DFT results

When Ge2ZrHfO6 in Amm2, no. 38 is calculated with MS2, the calculated E_gap is 2.54 eV.
We ran DFT (PBEsol) on B32 NaTl (+3% equibiaxial strain in (110)) and found that its average DOS within approximately ±0.2 eV of the Fermi level is 0.447 states/eV per atom and its mean magnitude of the group velocity on the Fermi surface is 6.257 10⁵ m/s.
We ran DFT (PBEsol) on FeCo2 in P-6m2, no. 187 (pressurized to 4 GPa) (remark: doubtful) and found that its average DOS within approximately ±0.2 eV of the Fermi level is 1.302 states/eV per atom and its DOS spin polarization near EF is -9.24 %.
When L12 MnPt3 in Pm-3m, no. 221 is calculated with DFT (PBEsol), the D_calc is 18.32 g/cm^3, the mean nearest-neighbour (NN) spacing is 2.738 Å, the lattice parameter a is 3.872 Å and the avg. NN distance at the Mn site (12 neighbors) is 2.738 Å. Measurements on MnPt3 (Pm-3m) find a = 3.89 Å.
We ran WC on NiCu2Ag in P4/mmm, no. 123 (at the lattice parameters of NiCu2Zn) (remark: doubtful) and found that its mean magnitude of the group velocity on the Fermi surface is 5.407 10⁵ m/s.
We ran DFT (PBE) on Ba2Au3Sc3O8 in R32, no. 155 and found that its mean atomic volume is 16.3 A^3/atom.
When orthorhombic LuNiO3 is calculated with PBE+U, the lattice parameter a is 5.617 Å, the lattice parameter b is 7.311 Å and the cell length c is 5.118 Å.
When rock-salt YAs in Fm-3m, no. 225 (at the lattice parameters of ErAs) is calculated with DFT (r2SCAN), the calculated E_gap is 0.00 eV.
We ran DFT (PBE) on ZrMn4Al8 in I4/mmm, no. 139 and found that its highest spin magnetic moment among all atomic sites is 1.330 μB.
When FeCo2Ni3 in P4mm, no. 99 is calculated with DFT (PBEsol), the formation energy per atom is 0.00 eV per atom.
We ran PET-MAD-S 1.6 (machine-learned potential) on K2TlIn in F-43m (-2.4% uniaxial strain along [110]) and found that its mean atomic volume is 32.1 A^3/atom.
When TaNbAsP in Pc is calculated with DFT (PBE), the lattice parameter a is 4.815 Å, the lattice parameter b is 4.823 Å, the cell length c is 6.265 Å, the D_calc is 9.389 g/cm^3, the mean nearest-neighbour (NN) spacing is 2.566 Å and the conventional unit cell angle β is 112.6 deg.